First-principles data

Crystal & Symmetry & Case & Functional & Remark & Result & measured \\
\hline
K$_2$HgO$_2$ & I4/mmm, No. 139 & - & r2SCAN+rVV10 & - & theoretical bandgap energy 2.37 eV & - \\
SrMgF$_4$ & Cmc2$_1$, No. 36 & - & r²SCAN & - & V/N 13.2 A^3/atom & SrMgF4 (P21): volume = 13.20 Å³/atom (150 K, diffraction) \\
Fe$_2$CoNi & P4/mmm, No. 123 & - & r²SCAN & - & magnetic moment 2.17 μB per atom & - \\
SiO2: α-quartz with 3 O added, in charge state −2, structure 07cc50 & - & - & r²SCAN & - & energy relative to the starting structure -1.19 eV & - \\
MgZnO$_2$ & P3m1, No. 156 & - & r²SCAN & - & V/N 11.8 A^3/atom & - \\
gallium-doped silicon grown at 1100 °C with a dopant concentration of 10^19 cm⁻³ & - & - & VASP (PBEsol) & in holes, at the solubility limit & log₁₀ of the upper limit on doping in cm⁻³ 20.22 & - \\
Ac & Fm-3m & (111) surface & r²SCAN & - & work function φ 2.99 eV & - \\
Si: silicon with 1 O and 3 H added, in charge state −1, structure 8a909e & - & - & our DFT code (PBEsol) & - & energy relative to the starting structure -0.66 eV & - \\
ErZrOs$_2$ & P4/mmm, No. 123 & - & r²SCAN & - & V/N 18.2 A^3/atom & - \\
Fe Σ3(111) with B and Mo & - & - & our DFT code (PBE) & - & mean solute segregation energy -1.19 eV per solute; strengthening/embrittling energy (positive if embrittling) -0.531 eV per solute; e$_{GB}$ 0.961 Å & - \\
Ba$_2$RhTaO$_6$ & Fm-3m, No. 225 & - & r²SCAN & - & mass density 8.18 g/cm^3; decomposition energy (negative if stable) 17 meV atom⁻¹; cohesive energy 6.19 eV/atom & - \\
LaScCu4 & P6/mmm & - & r²SCAN & - & theoretical bandgap energy 0.00 eV & - \\
HfO2: monoclinic HfO2 with 2 N and 1 Si added, and 1 Hf and 1 O removed, structure 1bfe57 & - & - & our DFT code (PBEsol) & - & energy relative to the starting structure -0.65 eV & - \\
Ir$_3$P$_2$ & P4/nmm, No. 129 & (001) facet & r²SCAN & - & γ$_{surf}$ 0.08 J m-2 & - \\
Y2GeI2 & R-3m & - & r2SCAN+rVV10 & - & mass density 5.14 g/cm^3; decomposition energy (negative if stable) -58 meV atom⁻¹; cohesive energy 4.57 eV/atom & - \\
Nd$_2$RhGe$_6$ & Amm2, No. 38 & - & r²SCAN & 4f moments left out & magnetic moment 0.00 μB per atom & - \\
β-GaO(OH) & Pmn21 & - & DD-RSH-CAM with spin-orbit coupling & - & theoretical bandgap energy 6.70 eV & GaO(OH) (α, orthorhombic, Pnma): optical gap = 5.27 eV (direct allowed, sol-gel film on quartz annealed at 300 C, UV-VIS absorption) \\
Lu$_5$In$_3$ & P6$_3$/mcm, No. 193 & (0001) facet & PBE & - & γ$_{surf}$ 1.00 J m-2 & - \\
ThCr2Si2-type SrCo$_2$Si$_2$ & I4/mmm, No. 139 & (001) facet, no spin & PBE & - & γ$_{surf}$ 1.06 J m-2 & - \\
RaHfS$_3$ & Pm-3m, No. 221 & - & r2SCAN+rVV10 & - & magnetic moment 0.00 μB per atom & - \\
GaTi$_4$VO$_{12}$ & Cmm2, No. 35 & - & r2SCAN+rVV10 & - & E$_{form}$ -3.00 eV/atom & - \\
Ca on 3-plane ZnSe on GaP(110) & - & - & our DFT code (PBE) & - & electron injection barrier 1.60 eV; log10 DOS at mid-gap 12.54 per eV and cm²; ideal work of separation 0.779 J m-2 & - \\
ZnP$_2$H$_4$ & I-42d, No. 122 & - & r²SCAN & - & V/N 16.4 A^3/atom & - \\
Hg$_2$Zr$_5$N$_4$ & R-3m, No. 166 & - & a learned potential, on slabs that it relaxed and DFT didn't & - & average surface energy of the equilibrium crystal shape from slabs relaxed with a machine-learned potential rather than DFT 1.58 J m-2; surface area share of the dominant form in the equilibrium morphology (slabs relaxed by ML potential, not DFT) 36 %; Wulff shape flatness (MLIP-relaxed slabs, no DFT relaxation) 1.57; Wulff shape elongation (MLIP-relaxed slabs, no DFT relaxation) 1; Wulff particle sphericity Ψ (surface slabs relaxed by a machine-learning force field, not DFT) 0.86 & - \\